DFT results

compound  space group  case  functional  remark  magnetic moment [μB/atom]  experimental value
CoNi  Pmma  at 5 gigapascals  r²SCAN  -  1.32  CoNi (alloy, Fm-3m) at ambient pressure: saturation moment per atom = 1.235 μB (magnetic induction)
TiTaFeCo  F$\bar{4}$3m  -  BLYP  -  0.44  -
Ni$_{2}$MnFe  Pmmm  -  vdW-DF-cx  doubtful  1.07  -
Sc$_{3}$CoAg$_{2}$  P4/mmm  +0.75% (001) biaxial strain  LAK  -  0.08  -